DFT results

With HSE06@PBE, we obtain for Na2O4SiZn (Pc) (+2.4% biaxial strain in the (001) plane, other dimensions held) a theoretical band gap of 4.91 eV. With PBE, we obtain for a sheet of HfNBr (+3% biaxial strain in its plane) a theoretical band gap of 1.89 eV. With RPBE, we obtain for SiC (P3m1) a theoretical band gap of 1.77 eV. In experiments on SiC (2H, P63mc), the band gap is 3.3 eV. Calculations on CoCuNi6 (P4/mmm) (+0.8% uniaxial strain along [001]) with PBE yield a theoretical band gap of 0.00 eV. With HSE06, we obtain for C2GeO6 (C222) a theoretical band gap of 6.52 eV. With RPBE, we obtain for CaCu5-type Co5Y a theoretical band gap of 0.00 eV. Calculations on GePt2Si (Pmn21) (at 20 GPa) with PBEsol yield a theoretical band gap of 0.00 eV. With HSEsol, we obtain for Cd3In2SnO8 (Cm) (+1.6% biaxial strain in the (010) plane) a theoretical band gap of 1.47 eV. With PBE+D3(BJ), we obtain for Mo2NbS8W (Pmm2) (-3% biaxial strain in the (010) plane) a theoretical band gap of 0.00 eV. Calculations on wurtzite AlN (+1.5% biaxial strain in the (0001) plane) with AM05 yield a theoretical band gap of 3.73 eV. In the lab, unstrained AlN (wurtzite, P63mc) shows a band gap of 6.0 eV (300 K). With HSE06@PBE, we obtain for an isolated sheet of Bi5SbSe9 a theoretical band gap of 1.20 eV. With SCAN, we obtain for WMoO6 (P4/mmm) (at 5 GPa) a theoretical band gap of 0.19 eV. Calculations on C2Ge5Si5 (P3m1) with HSE06 (remark: doubtful: the step to a band edge, which was taken from another method's bands, may not hold here) yield a theoretical band gap of 0.00 eV. With HSE06@PBE, we obtain for LaYO3 (P3m1) (at 10 GPa) a theoretical band gap of 5.86 eV. With HSE06@PBE, we obtain for WO2F2 (Pmc21) a theoretical band gap of 3.70 eV. With HSE06@PBE, we obtain for AlNaO2 (Fd-3m) a theoretical band gap of 2.88 eV. With HSE06@PBE, we obtain for LiGaS2 (P21) a theoretical band gap of 3.53 eV. As measured, LiGaS2 (Pna21) has a band gap of 3.93 eV (300 K, optical absorption). With HSE06+D3(BJ), we obtain for CdHg3Mg2O6 (R3) (+2% biaxial strain in the (0001) plane) a theoretical band gap of 0.67 eV. With PBE0@PBE, we obtain for CdClGaS2 (P2/m) a theoretical band gap of 2.19 eV. With RPBE, we obtain for Al2AsP (P-4m2) a theoretical band gap of 1.34 eV. With HSE06, we obtain for Cs2O (Pnnm) a theoretical band gap of 2.05 eV. In experiments on Cs2O (R-3m), the band gap is 2.0 eV (approximate). With PBE, we obtain for NbO6Pb2Zr (Fm-3m) (+0.75% shear strain between [110] and [001]) a theoretical band gap of 0.00 eV. Calculations on AlIn3O6 (R3) (+1.6% biaxial strain in the (0001) plane, other dimensions held) with r2SCAN+rVV10 yield a theoretical band gap of 1.93 eV. With B3LYP, we obtain for Bi2MgO6Ti (R-3) (-3% biaxial strain in the (0001) plane) a theoretical band gap of 4.05 eV.